DFT results

According to HSE06, Na2ScAsS4 (P2/m) has a transverse acoustic velocity vT in polycrystalline form of 3.461 km/s and an elastic-constant Debye temperature TD of 419.8 K.
As measured, BN (hexagonal, AA' stacking, P63/mmc) has a highest zone-centre phonon of 1366 cm⁻¹ (Raman spectroscopy). According to non-SCC DFTB (tight binding), w-BN (remark: without LO-TO splitting) has a top zone-centre optical mode of 962 cm-1.
At the PBEsol level, Hg3SSeTe (Imm2) (remark: without LO-TO splitting) shows a top zone-centre optical mode of 219 cm-1.
At the HSE06 level, ZrAuZn4 (P6/mmm) shows a minimum optical phonon frequency ω_min at the Γ point (imaginary modes negative) of 63.08 cm-1.
At the PBEsol level, CsCl-type FeV ((001) biaxial strain, ε = -1%) shows a minimum optical phonon frequency ω_min at the Γ point (imaginary modes negative) of 210.5 cm-1.
According to HSE06, LuAgSSe (R-3m) has a theoretical E_gap of 2.29 eV.
According to TM, MnZn6CoN2 (I4/mmm) (remark: doubtful) has a theoretical E_gap of 0.00 eV.
According to MACE-MPA-0 (machine-learned potential), NiZnGe (P4/nmm) has an E_form of -0.19 eV atom⁻¹.
At the PBEsol level, ordered Pt2Ge0.5Si0.5 (P4/mmm) shows a B0 of 213 GPa.
At the r2SCAN+SOC level, φ-AgIn2 shows a density of electronic states g(E) within roughly 0.2 eV on either side of the Fermi level of 0.379 states/eV per atom.
At the PBEsol level, Al2CO (I-42d) shows an electron effective mass m* of 0.37 m0.
According to r2SCAN+D3(BJ), chalcopyrite ZnGeAs2 (I-42d) ((110) biaxial strain, ε = +2.4%) has a strain energy Es of 12.11 meV atom⁻¹ and an average in-plane stress (σxx + σyy)/2 (tensile > 0) of 3.533 GPa.
As measured, unstrained PbTiO3 (P4mm) has a volume of 12.63 Å³/atom (diffraction). At the SevenNet-0 (machine-learned potential) level, tetragonal PbTiO3 (uniaxially strained by -2.4% along [100]) shows a cell volume per atom of 14.3 A^3/atom.
According to r2SCAN+D3(BJ), Sn3PtS6Se2 (P3m1) (uniaxially strained by +2.4% along [11-20]) has a minimum optical phonon frequency ω_min at the Γ point (imaginary modes negative) of 16.24 cm-1.
According to OFR2, Hf2S3Te (P3m1) (remark: doubtful: it includes the strain energy of another functional's geometry) has an E_form of -1.51 eV atom⁻¹.
At the PBEsol level, ordered KBr0.2I0.8 (I4/mmm) (remark: without LO-TO splitting) shows a top zone-centre optical mode of 137 cm-1.
At the PBEsol level, BaSr5SSe3Te2 (Cm) (uniaxially strained by -1.6% along [100]) shows a minimum optical phonon frequency ω_min at the Γ point (imaginary modes negative) of 47.85 cm-1.
According to MACE-MPA-0 (machine-learned potential), ordered GdCoSi0.5Ge2.5 (Amm2) has a B0 of 117 GPa.
At the GFN1-xTB (tight binding) level, ordered In0.2Ga0.8As0.4P0.6 (R3m) (remark: without LO-TO splitting) shows a top zone-centre optical mode of 366 cm-1.
In experiments on AlAs (F-43m), the volume is 22.67 Å³/atom (diffraction). According to HSE06, NiAs-type AlAs has a cell volume per atom of 18.0 A^3/atom.
According to r2SCAN, MnCoNiZn (F-43m) has a net spin moment of 1.21 μB per atom.
At the HSE06 level, ordered Cd0.75Zn0.25Se (P-4m2) shows a theoretical smallest valence-to-conduction band gap at the same k-point of 1.641 eV.
According to HSE06, Sr2SnO4 (Cmce) (-3% biaxial strain in (100), no Poisson relaxation) has a minimum optical phonon frequency ω_min at the Γ point (imaginary modes negative) of 28.39 cm-1.
According to r2SCAN, CaLa (P-6m2) has an E_form of 0.08 eV atom⁻¹.